formula, symmetry, case, measured, method, result
Ga2AlBP4, R3m, -0.75% biaxial strain in the (11-20) plane, -, r²SCAN, lattice constant a 3.693 Å; lattice constant c 36.37 Å; density 3.472 g/cm³; mean distance to the nearest neighbour 2.201 Å; shortest distance from Ga to its first shell of neighbours 2.297 Å; longest distance from Ga to its first shell of neighbours 2.336 Å
Cs2TeCl4I2, I4/mmm, at p = 3 GPa, -, r²SCAN, lattice constant a 7.672 Å; lattice constant c 9.899 Å; density 4.497 g/cm³; mean distance to the nearest neighbour 2.869 Å; shortest distance from I to its first shell of neighbours 2.890 Å; longest distance from I to its first shell of neighbours 2.890 Å
hexagonal perovskite Ta4Ba5O15, -, -, "a = 5.79, c = 11.802 Å (powder XRD)", HSE, lattice constant a 5.790 Å; lattice constant c 11.86 Å; density 7.958 g/cm³; mean distance to the nearest neighbour 2.090 Å; shortest distance from Ta to its first shell of neighbours 1.846 Å; longest distance from Ta to its first shell of neighbours 2.073 Å
ZnBaTe2O7, Ama2, (001)-plane biaxial strain: -3%, "ZnBaTe2O7 (Ama2): a = 5.55, b = 15.316, c = 7.31 Å (296 K, diffraction, on the paper's own axes)", HSE, lattice constant a 5.384 Å; lattice constant b 15.06 Å; lattice constant c 7.400 Å; density 6.310 g/cm³; mean distance to the nearest neighbour 1.972 Å; shortest distance from Ba to its first shell of neighbours 2.759 Å
CdIn2SiN4, I-42m, at 5 GPa, -, HSE, lattice constant a 4.864 Å; lattice constant c 8.879 Å; density 6.738 g/cm³; mean distance to the nearest neighbour 1.903 Å; shortest distance from N to its first shell of neighbours 1.744 Å; longest distance from N to its first shell of neighbours 1.744 Å
Pt5AlSi, P4/mmm, -, -, r²SCAN, lattice constant a 3.905 Å; lattice constant c 6.916 Å; density 16.22 g/cm³; mean distance to the nearest neighbour 2.538 Å
ZrHfS4, P-3m1, -, -, r²SCAN+D3(BJ), lattice constant a 3.645 Å; lattice constant c 11.70 Å; density 4.909 g/cm³; mean distance to the nearest neighbour 2.548 Å; shortest distance from S to its first shell of neighbours 2.540 Å; longest distance from S to its first shell of neighbours 2.557 Å
Si7C, Amm2, (010)-plane biaxial strain: -3%, -, GGA-PBEsol, lattice constant a 3.520 Å; lattice constant b 7.523 Å; lattice constant c 10.04 Å; density 2.606 g/cm³; mean distance to the nearest neighbour 2.119 Å; shortest distance from Si to its first shell of neighbours 1.972 Å
GaAu3Ba2, Pmm2, -, -, GGA-PBEsol, lattice constant a 4.291 Å; lattice constant b 4.661 Å; lattice constant c 8.095 Å; density 9.592 g/cm³; mean distance to the nearest neighbour 2.879 Å
SnScMg2, P4/mmm, -, -, r²SCAN, lattice constant a 4.356 Å; lattice constant c 4.568 Å; density 4.066 g/cm³; mean distance to the nearest neighbour 3.080 Å; shortest distance from Sc to its first shell of neighbours 3.080 Å; longest distance from Sc to its first shell of neighbours 3.156 Å
WNb3O8, Pm-3m, under uniaxial strain of +0.8% in the [111] direction, -, r²SCAN, lattice constant a 4.957 Å; density 8.052 g/cm³; mean distance to the nearest neighbour 2.117 Å; shortest distance from W to its first shell of neighbours 2.102 Å; longest distance from W to its first shell of neighbours 2.109 Å; mean transverse strain -0.337 %
CsNaMnTe2, I-4m2, -, -, HSE, lattice constant a 4.806 Å; lattice constant c 15.80 Å; density 4.242 g/cm³; mean distance to the nearest neighbour 3.149 Å; mean distance from Na to its 4 nearest neighbours 2.910 Å